| Crystal | Space group | Case | Functional | Remark | Calculated band gap [eV] | expt. |
|---|---|---|---|---|---|---|
| SrAlSiH | P3m1 | -0.75% biaxial strain in the (0001) plane | GW (G₀W₀@PBE) | - | 1.02 | unstrained SrAlSiH (P3m1): optical gap 0.63 eV (at an unstated temperature, by optical absorption) |
| wurtzite ZnS | - | - | r2SCAN meta-GGA | - | 2.79 | band gap 3.91 eV (2H, 2 K, gap at Gamma) |
| rocksalt NaCl | - | - | r2SCAN meta-GGA | - | 5.99 | band gap 8.6 eV (298 K) |
| 1T-SnS2 | - | +2% biaxial strain in (0001), no Poisson relaxation | HSEsol | - | 1.88 | SnS2 (P-3m1): band gap 2.1 eV (n-type) |
| BeTe | F-43m | - | DFT (PBEsol) | - | 1.84 | band gap 2.7 eV (zincblende) |
| hexagonal GaInO3 | - | - | GW (G₀W₀@PBE) | - | 2.90 | GaInO3 (β-Ga2O3 type, C2/m): band gap 3.3 eV (approximate) |
| GaScN2 | P3m1 | - | GW (G₀W₀@PBE) | - | 3.11 | - |
| galena (PbS) | Fm-3m | - | LAK | - | 1.25 | band gap 0.41 eV (direct) |
| CsICl2 | R-3m | - | GW (G₀W₀@PBE) | - | 4.52 | - |
| hafnon (HfSiO4) | - | - | r2SCAN meta-GGA | - | 6.02 | HfSiO4 (amorphous): band gap 6.0 eV |
| zincblende ZnO | - | ε_[111] = -3%, uniaxial | revPBE | - | 0.61 | unstrained ZnO (zinc blende, F-43m): band gap 3.27 eV |
| Sn2GeSi | P-4m2 | +3% uniaxial strain along [001] | PW91 | - | 0.00 | - |
| PtMo | Pmma | - | r2SCAN meta-GGA | - | 0.00 | - |
| InNaO2 | R-3m | ε_[0001] = -0.5%, uniaxial | DFT-LDA | - | 2.12 | unstrained InNaO2 (R-3m): band gap 3.9 eV (powder) |
| cubic perovskite TaKO3 | - | 6 GPa | HSE06@PBE | - | 4.00 | TaKO3 (Pm-3m): band gap 3.6 eV (n-type) |
| LiKTe | P4/nmm | - | DFT-LDA | - | 2.57 | - |
| Cs2ClF | P4/mmm | - | HSE06@PBE | - | 6.37 | - |
| NiAs2 | Pa-3 | fixed PtAs2 cell | HSE03 | - | 0.00 | unstrained NiAs2 (β, rammelsbergite, marcasite type, Pnnm): band gap 0.05 eV (ceramic, approximate thermal gap from 400-500 K data, sintered sample, resistivity versus temperature) |
| B20 RuSi | - | - | HSE06 hybrid DFT | doubtful: the step to a band edge, which was taken from another method's bands, may not hold here | 0.66 | band gap 0.26 eV (electrical transport) |
| Zn2TeS | P-4m2 | - | HSE06@PBE | - | 1.85 | ZnS0.5Te0.5 (alloy): band gap 2.36 eV |
| PbCdS2 | P-4m2 | - | DFT (PBEsol) | - | 1.03 | - |
| Al5Pt | P4/mmm | - | r2SCAN meta-GGA | - | 0.00 | - |
| Al3AsSb2 | P3m1 | ε_[0001] = -3%, uniaxial | HSE06@PBE | - | 0.98 | - |
| Al2AsSb | P-4m2 | under biaxial strain of +2% in the (001) plane | GW (G₀W₀@PBE) | - | 1.25 | - |